DFT results

We ran HISS+SOC on bismuth oxyselenide (space group I4/mmm, No. 139) ([001]–[100] shear strain: +0.75%) and found that its electron band mass is 0.21 m_e. When unstrained Bi2O2Se (I4/mmm) is measured, the electron mass is 0.13 m_e (in the basal plane, Shubnikov-de Haas oscillations).
We ran PET-OMat-S (machine-learned potential) on Mn2Fe3Ni3 (space group R-3m) and found that its cell volume per atom is 11 Å³ per atom.
When MoReTe4 (space group P-6m2) (at 4 GPa) is calculated with r²SCAN+rVV10, the a-axis length is 3.539 Å, the c is 13.23 Å, the theoretical density is 9.173 g/cm3, the average nearest-neighbor distance is 2.688 Å, the d_min(Re–first shell) is 2.664 Å and the longest Re–X distance (X = first-shell neighbor) is 2.664 Å.
When YCuTe2 (space group C2/m) is calculated with LDA, the m_h* (harmonic average over directions) is 0.258 m_e.
When Rb3SeO4F (space group I4/mcm) is calculated with r2SCAN, the electron band mass is 0.59 m_e.
When ordered In0.5Ga0.25Al0.25N (space group Amm2, No. 38) is calculated with HSE06, the longest Ga–X distance (X = first-shell neighbor) is 1.977 Å.
We ran r2SCAN on Rh3Co4Ni (space group Pm) and found that its electronic DOS in a window of about ±0.2 eV centered on the Fermi energy is 0.954 states/eV per atom, its spin polarisation of the electronic states near the Fermi level is -51.19 % and its highest spin magnetic moment among all atomic sites is 2.106 Bohr magnetons.
When ordered Zr1.5Ti0.5NbGe2 (space group Amm2, No. 38) is calculated with HSE06, the electronic DOS in a window of about ±0.2 eV centered on the Fermi energy is 0.347 states/eV per atom.
We ran SevenNet-0 (machine-learned potential) on the barium zirconium nitride Ba2Zr2N5 (space group P4/mmm, No. 123) (remark: without LO-TO splitting) and found that its highest phonon wavenumber at q = 0 (without LO–TO splitting) is 688 1/cm.
When IrNi3Au6Al2 (space group P3m1) is calculated with r2SCAN, the theoretical density is 13.99 g/cm3, the average nearest-neighbor distance is 2.528 Å, the a-axis length is 4.142 Å, the c is 12.82 Å and the mean first-shell distance ⟨R⟩ for the Au site is 3.042 Å.
When ordered Ga0.2In0.6Al0.2N (space group R3m, No. 160) (at the lattice parameters of ScIn3AlN5) is calculated with HISS, the theoretical electronic band gap is 1.8 eV.
We ran HSE06 on ScAl3BN5 (space group Cm) and found that its theoretical density is 3.405 g/cm3, its average nearest-neighbor distance is 1.790 Å, its a-axis length is 10.01 Å, its unit cell dimension b is 3.041 Å, its c is 7.524 Å and its lattice parameter β (conventional cell) is 118.3 degrees.
We ran GAM on ordered Ta0.5Nb1.5PtSi2 (space group Cm, No. 8) (at the lattice parameters of TaNb3Ni2Si4) and found that its electronic DOS in a window of about ±0.2 eV centered on the Fermi energy is 0.287 states/eV per atom.
When kesterite CZGS (space group I-4, No. 82) is calculated with HSE06, the theoretical electronic band gap is 2.0 eV. Experimentally, Cu2ZnGeS4 (I-4) has a band gap of 2.25 eV (single crystal, spectroscopic ellipsometry at room temperature).
We ran rVV10 on C6F4I2 (space group P21/c) and found that its heat of formation is -0.6 eV atom⁻¹.
When NbAu5 (space group Cmmm) (+2% biaxial strain in the (001) plane) is calculated with r²SCAN+SOC, the cell volume per atom is 18 Å³ per atom.
We ran PBEsol on tetragonal barium tungstate and found that its cell volume per atom is 16 Å³ per atom.
When LaTeO (space group Cmce, No. 64) ((001) biaxial strain, ε = +1.5%) is calculated with mBEEF, the electronic DOS in a window of about ±0.4 eV centered on the Fermi energy is 0.183 states/eV per atom.
When Sc5As4Te (space group Immm, No. 71) is calculated with r2SCAN, the electronic DOS in a window of about ±0.2 eV centered on the Fermi energy is 0.211 states/eV per atom.
We ran HSE06 on ordered Si1.5Sn0.5C (space group P3m1, No. 156) ((0001) biaxial strain, ε = -0.75%) and found that its theoretical electronic band gap is 0.0 eV.
When ordered BiSb2O4Br0.5Cl0.5 (space group I4/mmm, No. 139) (at the lattice parameters of In2Sb4O8BrCl) is calculated with rSCAN, the electron band mass is 0.30 m_e.
When the Ru-Al compound RuAl3 (space group P6_3/mmc, No. 194) ((11-20) biaxial strain, ε = -2%) is calculated with MACE-MPA-0 (machine-learned potential), the E_strain is 11.31 meV/atom and the avg. in-plane stress (+ = tension) is -6.316 GPa.
When Ga4In3Sb4As3 (space group R3m, No. 160) ((0001) biaxial strain, ε = +2.4%) is calculated with SG4, the E_strain is 9.991 meV/atom and the avg. in-plane stress (+ = tension) is 2.313 GPa.
We ran SG4 on the tin platinum selenide SnPtSe4 (space group Imma, No. 74) (remark: doubtful: the gap is so narrow that the bands may be inverted) and found that its m_h* (harmonic average over directions) is 0.479 m_e.